In experiments on C8H6N2O2S4 (P-1), the volume is 12.81 Å³/atom (298 K, diffraction).
Task: estimate the r2SCAN+D3(BJ)-ATM result for triclinic C$_{8}$H$_{6}$N$_{2}$O$_{2}$S$_{4}$ (P-1, No. 2).
Answer: volume 12.3 Å³/atom

Task: estimate the vdW-DF-cx result for tetragonal MnMoO$_{6}$Pb$_{2}$ (I4/m, No. 87).
Answer: net moment 0.34 μB/atom

Q: What does DFT-HSE06 give for orthorhombic SeTe$_{3}$Ti (Ama2, No. 40)?
A: The volume is 27.7 Å³/atom.

Q: What does DFT-PBEsol give for monoclinic SbTa$_{5}$ (P2/m, No. 10) (remark: without LO-TO splitting)?
A: The top optical phonon is 209 cm-1.

Q: What does SevenNet-l3i5 (machine-learned potential) give for orthorhombic CoPt$_{2}$Y$_{2}$ (Immm, No. 71) (at 15 gigapascals)?
A: The volume is 18.2 Å³/atom.

In the lab, unstrained GeO2 (P42/mnm) shows a volume of 9.20 Å³/atom (diffraction).
Task: estimate the DFT-HSE06 result for α-cristobalite GeO$_{2}$ (P4$_{1}$2$_{1}$2, No. 92) (+1.6% isotropic strain within the (100) plane).
Answer: volume 16.1 Å³/atom

Q: What does SCAN+rVV10 give for tetragonal Au$_{3}$BiSe$_{4}$ (I-42m, No. 121) (remark: doubtful: it includes the strain energy of another functional's geometry)?
A: The energy of formation is 0.06 eV/atom.

Task: estimate the DFT-HSE06 result for AuAgCl6 (P312).
Answer: theoretical band gap 1.23 eV

Task: estimate the SevenNet-0 (machine-learned potential) result for cubic Ag$_{7}$Tl (Fm-3m, No. 225).
Answer: longitudinal speed of sound in a polycrystal 3.010 km/s, transverse speed of sound in a polycrystal 1.120 km/s and elastic Debye temperature 141.6 K

Q: What does DFT (LDA) give for Zr2Mn2CSi2 (I4/mmm, tetragonal)?
A: The density of states within about 0.2 eV of the Fermi level is 0.703 states/eV per atom, the spin polarisation near the Fermi level is -21.81 %, the largest spin moment on one atom is 0.596 μB, the magnetocrystalline anisotropy (positive for an easy axis) is -0.002 meV/atom, the magnetocrystalline anisotropy per volume (positive for an easy axis) is -0.024 MJ/m³ and the orbital moment of the most magnetic element is 0.004 μB.

Task: estimate the rVV10 result for orthorhombic AlAsPTl (Pmm2, No. 25) (at the lattice parameters of InAlPAs) (remark: doubtful: the gap is so narrow that the bands may be crossed or inverted).
Answer: theoretical band gap 0.14 eV

Task: estimate the r2SCAN+SOC result for VTaS4 (P-1) (remark: doubtful: it includes the strain energy of another functional's geometry).
Answer: energy of formation -1.02 eV/atom

Task: estimate the DFT (LDA) result for hexagonal NbSe$_{6}$Te$_{2}$W$_{3}$ (P-6m2, No. 187) (ε_[1-100] = -0.8%, uniaxial).
Answer: density of states within about 0.4 eV of the Fermi level 0.255 states/eV per atom

Measurements on Cr2Ti (P63/mmc) at ambient pressure find a volume of 14.05 Å³/atom (diffraction).
Task: estimate the DFT-r2SCAN result for cubic Laves phase Cr$_{2}$Ti (at 16 gigapascals).
Answer: volume 12.3 Å³/atom

Q: What does optB86b-vdW give for PuIn2 (Cmmm) (+0.75% biaxial strain in the (100) plane) (remark: not the ground state)?
A: The density of states within about 0.4 eV of the Fermi level is 2.455 states/eV per atom and the largest spin moment on one atom is 5.212 μB.

Q: What does rVV10 give for cubic AlN (Fm-3m, No. 225)?
A: The mean electron mass is 0.39 m_e.